{"formula": "SrCd₂As₂", "sg": "P-3m1", "case": "in the unit cell of SrCd₂Sb₂", "xc": "GGA-PBE", "remark": "without LO-TO splitting", "highest-frequency Γ mode without LO–TO splitting [cm^-1]": 122}
{"formula": "HfSSe", "case": "sheet", "xc": "WC", "IP [eV]": 5.7}
{"formula": "AuZn₃", "sg": "R-3m", "experiment": "AuZn3 (Pm-3n): formation enthalpy -93.8 kJ/mol, or -0.243 eV/atom (298 K)", "xc": "PET-OMat-S (machine-learned potential)", "E_f [eV/atom]": -0.1}
{"formula": "Pb₂TiNbO₆", "sg": "P4/mmm", "xc": "SevenNet-l3i5 (machine-learned potential)", "incompressibility [GPa]": 161}
{"formula": "CuPt-ordered Ga₀.₅Al₀.₅As", "sg": "R3m", "case": "pressurized to 1.5 GPa", "xc": "GFN1-xTB (tight binding)", "average volume per atom [Å³ per atom]": 22}
{"formula": "GaBPSb", "sg": "P3m1", "case": "+1.6% equibiaxial strain in (10-10)", "xc": "LDA", "remark": "without LO-TO splitting", "highest-frequency Γ mode without LO–TO splitting [cm^-1]": 653}
{"formula": "RuCuAl₄", "sg": "P4/nmm", "case": "-2% equibiaxial strain in (001)", "xc": "GGA-PBEsol", "calculated VBM–CBM gap [eV]": 0.0}
{"formula": "MnI2", "sg": "P-3m1", "case": "at 6 GPa", "xc": "LDA", "remark": "not the ground state; without LO-TO splitting", "highest-frequency Γ mode without LO–TO splitting [cm^-1]": 217}
{"formula": "TiTaCo₆", "sg": "P4/mmm", "xc": "GGA-PBE", "mean density of states in a window of roughly ±0.2 eV centred on EF [states/eV per atom]": 1.094}
{"formula": "W3Nb", "sg": "Cmmm", "xc": "MACE-MPA-0 (machine-learned potential)", "E_f [eV/atom]": -0.1}
{"formula": "In₂GaAs₃", "sg": "P3m1", "case": "(0001) plane strained biaxially by +4.5%, remaining dimensions unchanged", "xc": "GGA-PBEsol", "lowest zone-center optical phonon frequency (negative if imaginary) [cm^-1]": 41.09}
{"formula": "19H-SiC", "case": "uniaxial strain ∥ [0001]: +4.5%", "xc": "GGA-PBEsol", "remark": "doubtful", "elastic strain energy [meV per atom]": 32.74}
{"formula": "K₄SnS₄", "sg": "P-43m", "case": "(001) plane strained biaxially by +1.5%, remaining dimensions unchanged", "xc": "RPBE", "remark": "doubtful", "harmonic average of the effective mass of holes over crystal directions [m0]": 6.277}
{"formula": "LiRhPtBi", "sg": "F-43m", "case": "pressurized to 3 GPa", "xc": "rSCAN", "remark": "doubtful: the average over energy may be far from the value at the Fermi level itself, and can even change the other way", "mean density of states in a window of roughly ±0.2 eV centred on EF [states/eV per atom]": 0.863}
{"formula": "HfWO₅", "sg": "Pm", "xc": "MACE-MPA-0 (machine-learned potential)", "lowest zone-center optical phonon frequency (negative if imaginary) [cm^-1]": -98.98}
{"formula": "ZrPtNi₂Si₄", "sg": "Pm", "xc": "GGA-PBEsol", "min. Ni–1NN distance [angstrom]": 2.235, "longest Ni–X distance (X = first-shell neighbor) [angstrom]": 2.798}
{"formula": "ZnSiN₂", "sg": "R3m", "case": "in the unit cell of ZnGeN₂", "xc": "GGA-PBEsol", "remark": "without LO-TO splitting", "highest-frequency Γ mode without LO–TO splitting [cm^-1]": 926}
{"formula": "Co3C", "sg": "Pnma", "case": "-2.4% uniaxial strain along [100]", "xc": "LDA", "net magnetization [Bohr magnetons per atom]": 0.8}
{"formula": "SnHfS₂Se₂", "sg": "P-3m1", "case": "in the unit cell of SnPtS₂Se₂", "xc": "GGA-PBE", "mean density of states in a window of roughly ±0.2 eV centred on EF [states/eV per atom]": 0.062}
{"formula": "cubic perovskite LaAlO₃", "case": "+2.4% equibiaxial strain in (111)", "experiment": "unstrained LaAlO3 (Pm-3m): a = 3.812 Å (diffraction); unstrained LaAlO3 (pseudocubic perovskite, R-3c): density 6.51 g/cm³ (single crystal, 298 K)", "xc": "GGA-PBEsol", "unit-cell parameter a [angstrom]": 3.818, "calculated density [g/cm^3]": 6.386, "mean nearest-neighbor separation [angstrom]": 2.061, "min. O–1NN distance [angstrom]": 1.909, "longest O–X distance (X = first-shell neighbor) [angstrom]": 1.909, "strain perpendicular to the (111) plane [%]": -1.099}
{"formula": "wurtzite AlSb", "experiment": "AlSb (F-43m): bulk modulus 59.4 GPa (300 K)", "xc": "LDA", "incompressibility [GPa]": 57}
{"formula": "FeCoSi", "sg": "P-3m1", "case": "+2.4% biaxial strain in the (0001) plane, other dimensions held", "xc": "PET-OMat-S (machine-learned potential)", "elastic strain energy [meV per atom]": 17.82, "mean biaxial stress (tension positive) [GPa]": 10.30}
{"formula": "In2Al2PSb3", "sg": "Pmm2", "xc": "GGA-PBE", "average volume per atom [Å³ per atom]": 30}
{"formula": "ordered Sn₀.₁₂₅Ge₀.₆₂₅Si₀.₂₅", "sg": "R3m", "case": "+0.75% equibiaxial strain in (0001)", "xc": "PET-OMAD-S (machine-learned potential)", "elastic strain energy [meV per atom]": 1.111, "mean biaxial stress (tension positive) [GPa]": 1.003}